Computed values

Q: What does PBEsol+D3 give for HgLaTe2 (space group R-3m, rhombohedral)?
A: The mean density of states in a window of roughly ±0.2 eV centred on EF is 0.665 states/eV per atom and the average electron speed at the Fermi level is 3.325 10⁵ m/s.

Q: What does r2SCAN give for IrPt2NiSi2 (space group R-3m)?
A: The mean density of states in a window of roughly ±0.2 eV centred on EF is 0.562 states/eV per atom.

Task: estimate the vdW-DF result for NbWSe3Te (space group P3m1, trigonal) (+1% biaxial strain in the (0001) plane).
Answer: mean density of states in a window of roughly ±0.2 eV centred on EF 0.532 states/eV per atom

Task: estimate the PBEsol result for Sr2TiNbO6 (space group P4/mmm, tetragonal).
Answer: mean density of states in a window of roughly ±0.2 eV centred on EF 0.200 states/eV per atom

Task: estimate the WC result for titanium monoxide (space group P4_2/mmc, tetragonal) (at 10 GPa) (remark: doubtful).
Answer: mean density of states in a window of roughly ±0.2 eV centred on EF 0.565 states/eV per atom

Q: What does PBEsol give for SbAlNP (space group P3m1, trigonal) (remark: doubtful)?
A: The mean density of states in a window of roughly ±0.2 eV centred on EF is 0.058 states/eV per atom.

Task: estimate the LDA result for aluminum antimonide (space group R-3m, rhombohedral).
Answer: mean density of states in a window of roughly ±0.2 eV centred on EF 0.525 states/eV per atom and average electron speed at the Fermi level 13.33 10⁵ m/s

Q: What does LDA give for alpha-Zr (space group P63/mmc) (at 4 GPa)?
A: The mean density of states in a window of roughly ±0.2 eV centred on EF is 1.023 states/eV per atom and the average electron speed at the Fermi level is 3.666 10⁵ m/s.

Task: estimate the vdW-DF-cx result for D03 Mg3La.
Answer: mean density of states in a window of roughly ±0.2 eV centred on EF 0.507 states/eV per atom and average electron speed at the Fermi level 5.533 10⁵ m/s

Q: What does PBE give for Sr2TiRuO6 (space group I4/m, tetragonal)?
A: The mean density of states in a window of roughly ±0.2 eV centred on EF is 0.247 states/eV per atom, the DOS spin polarization near EF is -80.90 % and the highest spin magnetic moment among all atomic sites is 1.372 μB.

Task: estimate the PBE result for VTaC2 (space group R-3m) (+2.25% uniaxial strain along [0001]).
Answer: mean density of states in a window of roughly ±0.2 eV centred on EF 0.421 states/eV per atom, average electron speed at the Fermi level 4.765 10⁵ m/s, energy relative to the unstrained structure 7.522 meV/atom and uniaxial stress σ (positive in tension) 10.54 GPa

Q: What does LAK give for WCu (space group Cmmm, orthorhombic) (on the lattice of WAg)?
A: The mean density of states in a window of roughly ±0.2 eV centred on EF is 0.675 states/eV per atom and the average electron speed at the Fermi level is 5.539 10⁵ m/s.

Q: What does r2SCAN give for CoAgAl5 (space group Cm)?
A: The mean density of states in a window of roughly ±0.2 eV centred on EF is 0.409 states/eV per atom.

Task: estimate the PBEsol result for rutile manganese dioxide (+1.5% uniaxial strain along [110]).
Answer: mean density of states in a window of roughly ±0.2 eV centred on EF 0.251 states/eV per atom, highest spin magnetic moment among all atomic sites 2.168 μB, energy relative to the unstrained structure 2.856 meV/atom and uniaxial stress σ (positive in tension) 6.688 GPa
As measured, unstrained MnO2 (P42/mnm) has an ordered moment of 2.34 μB (for Mn).

Q: What does r2SCAN+D3(BJ) give for TaWS4 (space group P-6m2, hexagonal) (-1.5% biaxial strain in the (0001) plane)?
A: The mean density of states in a window of roughly ±0.2 eV centred on EF is 0.378 states/eV per atom, the energy relative to the unstrained structure is 7.984 meV/atom and the average in-plane normal stress (+ tensile, − compressive) is -4.650 GPa.

Q: What does LDA (VWN) give for SnReS4 (space group P3m1, trigonal)?
A: The mean density of states in a window of roughly ±0.2 eV centred on EF is 0.532 states/eV per atom, the DOS spin polarization near EF is 45.21 % and the highest spin magnetic moment among all atomic sites is 0.523 μB.

Task: estimate the PBE+D3 result for SrSbP (space group P4/nmm, tetragonal) (+1.6% biaxial strain in the (001) plane) (remark: doubtful: the k-mesh, or the interpolation on it, may be too coarse).
Answer: mean density of states in a window of roughly ±0.2 eV centred on EF 0.108 states/eV per atom

Q: What does vdW-DF-C09 give for NbWS4 (space group P-6m2)?
A: The mean density of states in a window of roughly ±0.2 eV centred on EF is 0.430 states/eV per atom.

Q: What does PBEsol give for MnTe (space group P63/mmc) (at 1 GPa) (remark: doubtful)?
A: The mean density of states in a window of roughly ±0.2 eV centred on EF is 0.409 states/eV per atom.

Q: What does PBEsol give for GeC3Si6 (space group Cm, monoclinic) (+2% biaxial strain in the (001) plane, other dimensions held)?
A: The mean density of states in a window of roughly ±0.2 eV centred on EF is 0.111 states/eV per atom and the average in-plane normal stress (+ tensile, − compressive) is 5.437 GPa.

Q: What does r2SCAN give for cubic Laves phase HfZn2?
A: The mean density of states in a window of roughly ±0.2 eV centred on EF is 1.081 states/eV per atom.

Q: What does LDA give for CoSe (space group P63/mmc) (-1.2% uniaxial strain along [0001])?
A: The mean density of states in a window of roughly ±0.2 eV centred on EF is 0.916 states/eV per atom.

Q: What does PBE give for FeCoPtNi (space group Pmmm) (+0.75% biaxial strain in the (001) plane)?
A: The mean density of states in a window of roughly ±0.2 eV centred on EF is 0.749 states/eV per atom, the average electron speed at the Fermi level is 3.367 10⁵ m/s, the DOS spin polarization near EF is -57.44 %, the highest spin magnetic moment among all atomic sites is 2.981 μB, the energy relative to the unstrained structure is 1.127 meV/atom and the average in-plane normal stress (+ tensile, − compressive) is 2.280 GPa.

Q: What does r2SCAN give for GaAl2 (space group P-3m1)?
A: The mean density of states in a window of roughly ±0.2 eV centred on EF is 0.358 states/eV per atom and the average electron speed at the Fermi level is 14.84 10⁵ m/s.

Q: What does rVV10 give for W2Ta3 (space group Fmmm, orthorhombic)?
A: The mean density of states in a window of roughly ±0.2 eV centred on EF is 0.855 states/eV per atom.

Task: estimate the PBEsol result for Hf2VCN2 (space group I4mm, tetragonal) (remark: not the ground state).
Answer: mean density of states in a window of roughly ±0.2 eV centred on EF 0.538 states/eV per atom, DOS spin polarization near EF 19.08 %, highest spin magnetic moment among all atomic sites 0.421 μB, direction-averaged ωp 5.007 eV, Drude plasma frequency for light polarized in the basal plane 5.733 eV and bare c-axis plasma frequency ωp,c 3.080 eV

Task: estimate the PBE result for TlGaPAs (space group R3m) (remark: doubtful).
Answer: mean density of states in a window of roughly ±0.2 eV centred on EF 0.059 states/eV per atom

Task: estimate the PBE+D3(BJ) result for GaBiI (space group P-3m1) (remark: doubtful).
Answer: mean density of states in a window of roughly ±0.2 eV centred on EF 0.395 states/eV per atom

Task: estimate the rSCAN result for CoPtNi2Si4 (space group Pm, monoclinic) (+2.4% biaxial strain in the (001) plane, other dimensions held).
Answer: mean density of states in a window of roughly ±0.2 eV centred on EF 0.286 states/eV per atom

Q: What does PBEsol give for NbMoCr2Al2C2 (space group P3m1, trigonal)?
A: The mean density of states in a window of roughly ±0.2 eV centred on EF is 0.594 states/eV per atom.

Q: What does PBEsol give for Li2BiNbO6 (space group P4/m, tetragonal)?
A: The mean density of states in a window of roughly ±0.2 eV centred on EF is 0.046 states/eV per atom.

Q: What does PBE+D3(BJ) give for InSb3Te6 (space group Cm, monoclinic) (+1.8% shear strain between [001] and [010])?
A: The mean density of states in a window of roughly ±0.2 eV centred on EF is 0.102 states/eV per atom, the energy relative to the unstrained structure is 0.652 meV/atom and the tangential stress is 0.371 GPa.